2H-gallium arsenide by Tersoff (force field) => isotropic shear modulus μ (Hill approximation) 39.20 GPa, VRH Young's modulus 99.86 GPa, energy difference ΔE with respect to the zincblende phase 0.00 meV atom⁻¹ [experimental value: GaAs (F-43m): shear modulus 46.6 GPa; GaAs (zincblende, F-43m): Young's modulus 120 GPa]
Ag4TiS4 (I-42m, tetragonal) by MACE-MPA-0 (machine-learned potential) => isotropic shear modulus μ (Hill approximation) 12.57 GPa, VRH Young's modulus 34.17 GPa, elastic stiffness coefficient c11 69.74 GPa, elastic stiffness coefficient c12 40.07 GPa, elastic stiffness coefficient c13 32.14 GPa, elastic stiffness coefficient c33 39.33 GPa
Cu2CdSnO4 (P-31m, trigonal) by MACE-MPA-0 (machine-learned potential) => isotropic shear modulus μ (Hill approximation) 29.81 GPa, VRH Young's modulus 81.68 GPa, highest Γ-point phonon frequency of the simulation cell 650.0 cm-1, energy relative to the ordered P-3m1 structure -180.4 meV atom⁻¹
ordered Al0.5In0.5CuO2 (P-3m1, trigonal), constrained to the ScCu2InO4 lattice by r²SCAN+D3(BJ) => isotropic shear modulus μ (Hill approximation) 39.79 GPa, VRH Young's modulus 105.7 GPa, elastic stiffness coefficient c11 126.8 GPa, elastic stiffness coefficient c12 65.80 GPa, elastic stiffness coefficient c13 70.07 GPa
ordered Na0.8Li0.2F (R-3m, rhombohedral) by SevenNet-l3i5 (machine-learned potential) => isotropic shear modulus μ (Hill approximation) 25.80 GPa, VRH Young's modulus 65.43 GPa, elastic stiffness coefficient c11 76.89 GPa, elastic stiffness coefficient c12 34.53 GPa, elastic stiffness coefficient c13 28.20 GPa, elastic stiffness coefficient c33 87.11 GPa
boron nitride (BN) (F-43m, cubic) by r²SCAN+rVV10 => isotropic shear modulus μ (Hill approximation) 403.9 GPa, VRH Young's modulus 903.2 GPa, energy relative to the P-6m2 phase 25.19 meV atom⁻¹, Poisson's ratio (Hill) 0.118, empirically estimated Vickers hardness 60.99 GPa [experimental value: shear modulus 405 GPa (cubic, polycrystal, 298 K), Young's modulus 900 GPa (cubic, polycrystal, sintered), Poisson's ratio 0.121 (cubic, 298 K, isotropic aggregate average from single-crystal elastic constants), Knoop hardness 4700 kgf/mm², or 46.09 GPa (cubic, 298 K)]
tungstenite (tungsten disulfide) (P6_3/mmc, hexagonal) by GFN1-xTB (tight binding) (remark: doubtful: it relaxed to a cell whose proportions differ from the given one's by over 8%) => isotropic shear modulus μ (Hill approximation) 36.71 GPa, VRH Young's modulus 92.25 GPa, elastic stiffness coefficient c11 204.3 GPa, elastic stiffness coefficient c12 39.85 GPa, elastic stiffness coefficient c13 15.09 GPa [experimental value: WS2 (P63/mmc): Young's modulus 302.4 GPa (monolayer)]
ordered Na0.5Li0.5Ta0.5Nb0.5O3 (R3, rhombohedral) by SevenNet-0 (machine-learned potential) => isotropic shear modulus μ (Hill approximation) 50.02 GPa, VRH Young's modulus 128.1 GPa, elastic stiffness coefficient c11 167.9 GPa, elastic stiffness coefficient c12 50.59 GPa, elastic stiffness coefficient c13 62.42 GPa, elastic stiffness coefficient c33 191.8 GPa
SnMoO4F2 (Pmmm, orthorhombic) by PET-OMAD-S (machine-learned potential) => isotropic shear modulus μ (Hill approximation) 69.05 GPa, VRH Young's modulus 178.7 GPa
germanium (Ge) by GFN1-xTB (tight binding) => isotropic shear modulus μ (Hill approximation) 32.89 GPa, VRH Young's modulus 85.22 GPa, elastic stiffness coefficient c11 104.1 GPa, elastic stiffness coefficient c12 52.16 GPa, elastic stiffness coefficient c44 38.54 GPa, Poisson's ratio (Hill) 0.295 [experimental value: shear modulus 55 GPa (polycrystal, 298 K), Young's modulus 131.6 GPa (isotropic aggregate from single-crystal data), C11 128.9 GPa (single crystal, 300 K), C12 48 GPa (cubic, single crystal, 298 K), C44 67 GPa (cubic, single crystal, 298 K, adiabatic), Poisson's ratio 0.207 (isotropic average of measured elastic constants)]
InAlAs2 (P-4m2), on the lattice of InAlP2 by GGA-PBEsol => isotropic shear modulus μ (Hill approximation) 29.23 GPa, VRH Young's modulus 80.00 GPa, elastic stiffness coefficient c11 151.2 GPa, elastic stiffness coefficient c12 66.27 GPa, elastic stiffness coefficient c13 88.53 GPa
ordered In0.5Al2.5NAs2 (Pmm2, orthorhombic) by SevenNet-l3i5 (machine-learned potential) (remark: doubtful: it relaxed to a cell whose proportions differ from the given one's by over 8%) => isotropic shear modulus μ (Hill approximation) 27.98 GPa, VRH Young's modulus 75.47 GPa, Poisson's ratio (Hill) 0.348, empirically estimated Vickers hardness 4.225 GPa, longitudinal sound velocity v_l (polycrystalline) 5.354 km/s, polycrystalline transverse sound velocity 2.582 km/s